Q: What does WC give for the (100) face of InAlO3 in C2/m (18.9 Å thin film)?
A: The electron affinity is 4.28 eV.

Q: What does WC give for the (10-10) face of wurtzite indium(III) antimonide (8.0 Å thin film)?
A: The ionization energy is 4.51 eV.
Experimentally, InSb (F-43m) has an ionisation energy of 4.77 eV.

Task: estimate the SevenNet-l3i5+D3(BJ) (machine-learned potential) result for Sb at the Sn position in CdI2-type tin(IV) selenide (substitution level 1/9).
Answer: substitution energy 0.62 eV

Q: What does PBEsol give for SnPbSi4Ge6 in Cm?
A: The volume is 23.7 Å³/atom.

Task: estimate the r2SCAN result for a two-dimensional (2D) nanosheet of AlOCl (aluminum oxide chloride) in Pmmn (3-layer).
Answer: ionization energy 8.24 eV

Q: What does PBEsol give for wurtzite zinc(II) oxide?
A: The volume is 11.9 Å³/atom.
In the lab, ZnO (P63mc) shows a volume of 11.90 Å³/atom (293 K, diffraction).

Q: What does optB86b-vdW give for a two-dimensional (2D) nanosheet of Sn2S3Se in Cm (4-layer)?
A: The calculated band gap is 0.76 eV.

Q: What does PBEsol give for the (101) face of body-centered tetragonal indium (13.5 Å thin film)?
A: The work function is 3.96 eV.
In the lab, In (tetragonal, In type, I4/mmm) shows a work function of 4.08 eV.